- RuGa2 (space group Fddd): optB88-vdW cell length a 4.791 Å, b-axis length 8.310 Å, c 8.742 Å [experiment: a = 8.19, c = 8.712 Å (orthorhombic TiSi2 type, ceramic, powder XRD, on the paper's own axes)]